crystal & space group & case & method & remark & result & measured \\
\hline
CsP4F13 & I-4 & -1.5% uniaxial strain parallel to [001] & SevenNet-l3i5 (machine-learned potential) & - & volume 17.6 Å³ per atom & - \\
tetragonal La2CoO4 & I4/mmm & treated as non-magnetic & DFT-PBE & doubtful & energy relative to the ferromagnetic start 283.1 meV per Co atom & - \\
Ta3Nb3Pb2 & Pmm2 & - & MACE-MPA-0 (machine-learned potential) & - & lowest optical phonon at the zone centre (negative if imaginary) 62.89 cm⁻¹ & - \\
Tl3B2Ta2NbO12 & Amm2 & constrained to the K3B2Ta2NbO12 lattice & DFT-PBEsol & - & computed band gap 1.97 eV & - \\
Hf2CN & R-3m & under biaxial strain of +0.5% in the (0001) plane & DFT-PBEsol & - & lattice constant a 3.238 Å; lattice constant c 31.40 Å; density 13.39 g/cm³; mean distance to the nearest neighbour 2.259 Å; shortest distance from C to its first shell of neighbours 2.252 Å; longest distance from C to its first shell of neighbours 2.306 Å & - \\
TiPtS4 & P2/m & - & PW91 & - & computed band gap 0.25 eV & - \\
rock-salt CaSe & - & - & DFT-PBEsol & without LO-TO splitting & highest zone-center phonon frequency 182 cm⁻¹ & highest zone-centre phonon = 168 cm⁻¹ (single crystal, infrared reflection) \\
In2GaAlSe6 & R3 & - & r2SCAN+rVV10 & - & computed band gap 0.00 eV & - \\
B1 TaC & - & - & DFT (r2SCAN) & - & elastic constant C44 188.8 GPa; Poisson's ratio (Hill average) 0.227; longitudinal speed of sound in a polycrystal 6.690 km/s; transverse speed of sound in a polycrystal 3.977 km/s; elastic Debye temperature 586.9 K & C44 = 190 GPa (B1, single crystal, neutron data), Poisson's ratio = 0.24 (298 K), Debye temperature = 616 K (calorimetric, per gram-atom basis, average or preferred value, low-temperature heat capacity) \\
RbAu & Pm-3m & - & DFT-PBEsol & without LO-TO splitting & highest zone-center phonon frequency 73 cm⁻¹ & - \\
Fe2Co & Fmmm & under biaxial strain of +1.5% in the (010) plane & DFT-PBEsol & - & net magnetic moment 2.23 μB per atom & - \\
AlN & P63/mmc & - & DFT (r2SCAN) & - & static dielectric constant 17.7 & AlN (wurtzite, P63mc): static permittivity = 8.5 (300 K) \\
hcp Co & P63/mmc & at 15 GPa & DFT (r2SCAN) & - & computed band gap 0.00 eV & Co (P63/mmc) at ambient pressure: band gap = 0 eV (a metal, no gap) \\
WTiO4 & C2/m & under biaxial strain of -1.5% in the (001) plane & DFT-PBE & - & energy relative to the unstrained cell 7.267 meV/atom; mean in-plane stress, positive in tension -6.245 GPa & - \\
W2S3Se & - & 2D form & DFT (LDA) & doubtful & ionization potential 5.48 eV & - \\
TiO2 & P3121 & - & DFT-PBEsol & - & volume 19.7 Å³ per atom & TiO2 (P42/mnm): volume = 10.39 Å³/atom (300 K, diffraction) \\